Computed values

orthorhombic LaInSiSn (No. 47); r²SCAN+SOC; formation energy: -0.40 eV per atom
orthorhombic ordered CaSe$_{0.25}$Te$_{0.75}$ (No. 65); LDA; hole mass (harmonic mean over directions): 0.308 m_e; shear modulus (Hill average): 29.98 GPa; Young's modulus (Hill average): 74.25 GPa; Poisson's ratio (Hill average): 0.238; longitudinal speed of sound in a polycrystal: 4.388 km/s
LiCdIrH6 (F-43m); PET-MAD-S 1.6 (machine-learned potential); lowest optical phonon at the zone centre (negative if imaginary): 92.88 cm⁻¹
GaAlAsSb (Pmm2), -0.5% biaxial strain in the (001) plane; r2SCAN; energy relative to the unstrained cell: 0.423 meV/atom; mean in-plane stress, positive in tension: -0.511 GPa
EuZnSi (P63/mmc); MS-PBEl; volume: 21.7 Å³ per atom; vs experiment: volume 23.02 Å³/atom (diffraction)
monoclinic Pb$_{4}$SnS$_{5}$ (No. 12); PBEsol; formation energy: -0.54 eV per atom
orthorhombic Y$_{6}$Zn$_{3}$Al$_{2}$Ga (No. 71); LDA (remark: doubtful: it includes the strain energy of another functional's geometry); formation energy: -0.45 eV per atom
Sc3Ir2Ni (Cmmm); PBEsol; lowest optical phonon at the zone centre (negative if imaginary): 77.08 cm⁻¹; electron-phonon coupling constant λ: 0.142; electrons' mean free path at 300 K: 19.99 nm
orthorhombic ZrGe (No. 62); SevenNet-l3i5 (machine-learned potential); formation energy: -0.81 eV per atom
tetragonal Rb$_{2}$NbSeCl$_{5}$ (No. 107); PBEsol; volume: 28.3 Å³ per atom
Ba2NF (R-3m), +2.4% biaxial strain in the (0001) plane; r²SCAN+D4 (remark: without LO-TO splitting); highest zone-center phonon: 369 cm⁻¹
rhombohedral SrCO$_{3}$ (No. 160), uniaxial ε_[0001] = +1.5%, ε$_{⊥}$ = 0; HSE06; mean distance to the nearest neighbour: 1.540 Å; shortest distance from Sr to its first shell of neighbours: 2.562 Å; longest distance from Sr to its first shell of neighbours: 2.759 Å